Simulation summary

monoclinic Sn2S3Se (space group Cm) (Cm configuration, 38% heteroatomic pairs) was studied in PET-OMat-S (machine-learned potential) (remark: doubtful: it includes the strain energy of another functional's geometry), where its formation energy per atom equals -0.35 eV per atom.

Within DFT (PBEsol), tetragonal Ga2S2Te (space group I41md) ((001) in-plane biaxial strain of +2.4%) is found to have an out-of-plane strain ε_⊥ for the (001) orientation of -1.241 %.

Within DFT (PBE), m-HfO2 is found to have a formation energy per atom of -3.47 eV per atom. When HfO2 (P21/c) is measured, the formation enthalpy is -1144.7 kJ/mol, or -3.9547 eV/atom (monoclinic, 298 K).

tetragonal CoLiCsF4 (space group P4/mmm) (at 4.5 GPa) was studied in r2SCAN+rVV10, where its maximum local spin moment equals 2.498 μ_B.

orthorhombic Ni3CoSi8 (space group Cmmm) (-1.5% [001] uniaxial strain) was studied in MACE-MPA-0 (machine-learned potential), where its volume per atom equals 13.2 A^3/atom.

tetragonal HfZrSe4 (space group P-4m2) was studied in r2SCAN meta-GGA (remark: doubtful: it includes the strain energy of another functional's geometry), where its formation energy per atom equals -1.24 eV per atom.

Within DFT (PBEsol), NbTiN2 (space group C2) is found to have a density of 7.069 g/cc, an average nearest-neighbor distance ⟨d_NN⟩ of 2.115 Å, a lattice constant a of 5.261 Å, a b lattice parameter of 9.133 Å, a c lattice constant of 5.256 Å and a lattice angle β of the conventional cell of 109.6 degrees.

Within rev-vdW-DF2, orthorhombic Ga2Ca5As6 (space group Pbam) (remark: doubtful: it includes the strain energy of another functional's geometry) is found to have a formation energy per atom of -0.98 eV per atom.

trigonal Bi2Pt (space group P31m) was studied in PET-MAD-S 1.6 (machine-learned potential) (remark: doubtful: it includes the strain energy of another functional's geometry), where its formation energy per atom equals -0.21 eV per atom.

SrRuO3 (space group I4/mcm) was studied in MACE-MPA-0 (machine-learned potential), where its volume per atom equals 12.5 A^3/atom. Experiment gives SrRuO3 (Pnma) a volume of 12.08 Å³/atom (diffraction).

4H-Ge (space group P63/mmc) (P63/mmc starting geometry) was studied in GFN1-xTB (tight binding), where its volume per atom equals 24.4 A^3/atom. In experiments on Ge (Fd-3m), the volume is 22.64 Å³/atom (298 K, diffraction).

orthorhombic Ga6Mn6Zr (space group Immm) was studied in DFT (PBE), where its volume per atom equals 14.1 A^3/atom.

Within r2SCAN meta-GGA, pyrochlore La2Ti2O7 (space group Fd-3m) (+1% biaxial strain in the (001) plane) is found to have a lowest zone-center optical phonon frequency (negative if imaginary) of -140.3 cm⁻¹.

Within Tersoff (force field), monoclinic GeSi2 (space group Cm) (-2% [100] uniaxial strain) is found to have a volume per atom of 20.6 A^3/atom.

Within PBEsol+D3(BJ), Li6O2ClBr (space group P4/mmm) (+1.2% uniaxial strain along [001]) is found to have a calculated direct band gap of 4.635 eV.

rhombohedral LiSbTi2S6 (space group R3) (+1.5% [0001] uniaxial strain) was studied in r2SCAN meta-GGA, where its calculated energy gap equals 0.73 eV.

orthorhombic PtSi was studied in DFT (PBEsol), where its lattice constant a equals 5.585 Å, its b lattice parameter equals 3.608 Å, its c lattice constant equals 5.913 Å, its density equals 12.44 g/cc, its average nearest-neighbor distance ⟨d_NN⟩ equals 2.422 Å and its min. Si–1NN distance equals 2.422 Å. In experiments on it, a = 5.577 Å (diffraction, on the paper's own axes) and the density is 12.394 g/cm³ (MnP type, X-ray density).

monoclinic Sn3CuAu2 (space group C2/m) ((100) in-plane biaxial strain of -1.2%) was studied in BLYP, where its density of states N(E) averaged over approximately E_F ± 0.4 eV equals 0.410 states/eV per atom, its energy relative to the unstrained structure equals 1.371 meV per atom and its mean in-plane stress σ_∥ (positive = tensile) equals -0.866 GPa.

orthorhombic AlGaN2 (space group Pmn21) was studied in DFT (PBE), where its lattice constant a equals 3.172 Å, its b lattice parameter equals 5.495 Å, its c lattice constant equals 5.136 Å, its density equals 4.627 g/cc, its average nearest-neighbor distance ⟨d_NN⟩ equals 1.915 Å and its min. Ga–1NN distance equals 1.955 Å.

Within DFT (PBE), rhombohedral NbVCSi (space group R3m) is found to have a lattice constant a of 3.042 Å, a c lattice constant of 19.46 Å, a density of 5.878 g/cc, an average nearest-neighbor distance ⟨d_NN⟩ of 2.227 Å, a min. Si–1NN distance of 2.670 Å and a distance from silicon to the furthest atom in its first coordination sphere of 3.042 Å.

Within PET-OMAD-S (machine-learned potential), rhombohedral ZnMg4Sb (space group R-3m) is found to have a lowest zone-center optical phonon frequency (negative if imaginary) of 79.43 cm⁻¹.

Within DFT (PBE), monoclinic AlVHf3Si3 (space group Pm) (+3.6% [010] uniaxial strain) is found to have a density of states N(E) averaged over approximately E_F ± 0.2 eV of 0.347 states/eV per atom.

trigonal Sn3S5Se (space group P3m1) was studied in PET-MAD-S 1.6+D3(BJ) (machine-learned potential), where its volume per atom equals 23.4 A^3/atom.

tetragonal AgAuSb (space group P4/nmm) was studied in DFT (PBEsol), where its density of states N(E) averaged over approximately E_F ± 0.2 eV equals 0.325 states/eV per atom.

Within DFT (PBE), tetragonal MgCaNH (space group I41md) ((100) in-plane biaxial strain of -0.75%) is found to have an energy relative to the unstrained structure of 0.722 meV per atom and a mean in-plane stress σ_∥ (positive = tensile) of -1.144 GPa.

Mn2SSe (space group P3m1) was studied in SCAN, where its maximum local spin moment equals 4.474 μ_B.

Within r2SCAN meta-GGA, a two-dimensional (2D) nanosheet of GaP is found to have an IP of 5.55 eV.

monoclinic Ti2ZrHfSi4 (space group Pm) ((001) in-plane biaxial strain of +1.2%) was studied in DFT (PBEsol), where its distance from hafnium to the furthest atom in its first coordination sphere equals 2.811 Å and its out-of-plane strain ε_⊥ for the (001) orientation equals -0.990 %.

Within DFT (PBEsol), cubic Na3PS4 (+3% [111] uniaxial strain) is found to have a lowest zone-center optical phonon frequency (negative if imaginary) of 73.64 cm⁻¹, an average high-frequency dielectric constant of 4.364, a mean long-wavelength refractive index of 2.089 and a refractive index difference n_e − n_o of -0.012.

tetragonal Pb2SeTe (space group P4/mmm) (+0.75% [110] uniaxial strain) was studied in PET-OMAD-S (machine-learned potential), where its energy relative to the unstrained structure equals 0.628 meV per atom and its stress along the uniaxial loading direction (positive for tension) equals 0.854 GPa.

Within DFT (PBEsol), hexagonal CuNb (space group P-6m2) is found to have a volume per atom of 14.8 A^3/atom.

monoclinic Sn2ZnMg2 (space group P2/c) was studied in DFT (PBEsol), where its lattice constant a equals 6.772 Å, its b lattice parameter equals 6.165 Å, its c lattice constant equals 6.235 Å, its density equals 5.000 g/cc, its average nearest-neighbor distance ⟨d_NN⟩ equals 2.745 Å and its lattice angle β of the conventional cell equals 116.3 degrees.